Calculated properties

Q: What does DFT-r2SCAN give for Li$_{2}$Al$_{2}$W$_{3}$TeO$_{16}$ (space group P1)?
A: The cell volume per atom is 10.2 A^3/atom.

Task: estimate the DFT-r2SCAN result for Ni$_{8}$Ir$_{18}$Au (space group Immm).
Answer: shear elastic modulus 163 GPa and Young's modulus of elasticity 420 GPa

Task: estimate the DFT-r2SCAN result for KAgSe (space group P6$_{3}$/mmc).
Answer: computed E$_{g}$ 0.57 eV

Task: estimate the r²SCAN+U result for manganese(II) antimonate (space group P321) (remark: the magnetic order is undecided).
Answer: maximum local magnetic moment 4.23 μB, net magnetization 0.18 T and energetic preference for ferromagnetism over the lowest-lying alternative ordering -4 meV per magnetic atom
Experimentally, it has an ordered moment of 4.12 μB (for Mn, 6 K, neutron powder diffraction) and a saturation moment per atom of 0.5444 μB (trigonal chiral layered, powder, in a saturating field, 2.4 K, pulsed-field magnetisation).